DFT results

MgZn4O5 (Cm) (under biaxial strain of +1% in the (100) plane) was studied in DFT (PBEsol), where its computed lowest direct bandgap equals 1.009 eV. As measured, Zn0.8Mg0.2O (alloy, Fm-3m) has a smallest direct gap of 4.73 eV (film, abstract says band gap).
BiSbTe2 (P3m1) was studied in PBE+D3(BJ), where its lattice parameter along the a axis equals 4.363 angstrom, its c equals 23.58 angstrom, its ρ equals 7.507 g/cm^3, its mean nearest-neighbor separation equals 3.059 angstrom, its shortest bond length from Te to its first coordination sphere equals 3.015 angstrom and its largest Te–ligand distance in the first coordination shell equals 3.415 angstrom.
Within PET-OMAD-S (machine-learned potential), FeB-type YNi (Pnma) (at 10 GPa) is found to have an average volume per atom of 17.3 Å³/atom. As measured, YNi (Pnma) at ambient pressure has a volume of 20.34 Å³/atom (diffraction).
Within DFT (PBEsol), AuGa2 (P-3m1) is found to have a bulk modulus B of 81 GPa.
WMo2ReTe8 (Pmm2) was studied in rev-vdW-DF2, where its formation energy equals -0.10 eV/atom.
Within AM05, L12 VPd3 (remark: not the ground state) is found to have a density of states N(E) averaged over approximately EF ± 0.2 eV of 1.216 states/eV per atom, a mean carrier speed at the Fermi energy of 2.200 10⁵ m/s, a spin polarisation near the Fermi level of 88.68 % and a largest on-site spin moment of 1.458 Bohr magnetons.
Ta2IrCo5 (Amm2) was studied in DFT (PBE), where its density of states N(E) averaged over approximately EF ± 0.2 eV equals 0.854 states/eV per atom.
FeSe (P4/nmm) was studied in DFT (LDA) (remark: doubtful), where its density of states N(E) averaged over approximately EF ± 0.2 eV equals 0.697 states/eV per atom and its mean carrier speed at the Fermi energy equals 2.683 10⁵ m/s.
Within DFT (r2SCAN), WP (P63mc) is found to have a ρ of 10.89 g/cm^3, a mean nearest-neighbor separation of 2.381 angstrom, a lattice parameter along the a axis of 3.059 angstrom, a c of 8.083 angstrom and an average P-site bond length (4 nearest neighbors) of 2.397 angstrom. When WP (MnP-type, Pnma) is measured, the density is 12.3 g/cm³.
Within DFT (r2SCAN), FeAlTiO5 (Cmc21) is found to have a largest on-site spin moment of 4.140 Bohr magnetons.
Within DFT (PBE), PdAs2O6 (P-31m) is found to have a density of states N(E) averaged over approximately EF ± 0.2 eV of 0.461 states/eV per atom.
Within DFT (r2SCAN), spinel ZnCr2O4 (FM) is found to have a largest on-site spin moment of 2.737 Bohr magnetons.
SrCoCO2 (P4/mmm) was studied in DFT (PBEsol), where its ρ equals 5.592 g/cm^3, its mean nearest-neighbor separation equals 2.038 angstrom, its lattice parameter along the a axis equals 4.016 angstrom, its c equals 3.508 angstrom and its average C-site bond length (2 nearest neighbors) equals 1.754 angstrom.
PbTiI6 (R3) was studied in MS2 (remark: doubtful: it includes the strain energy of another functional's geometry), where its formation energy equals -0.83 eV/atom.
SrNbO3 (Pm-3m) (pressure: 20 GPa) was studied in DFT (r2SCAN), where its average volume per atom equals 12.1 Å³/atom. Experimentally, SrNbO3 (Pnma) at ambient pressure has a volume of 13.07 Å³/atom (diffraction).
Within DFT (PBEsol), VWO5 (Amm2) is found to have a formation energy of -2.21 eV/atom.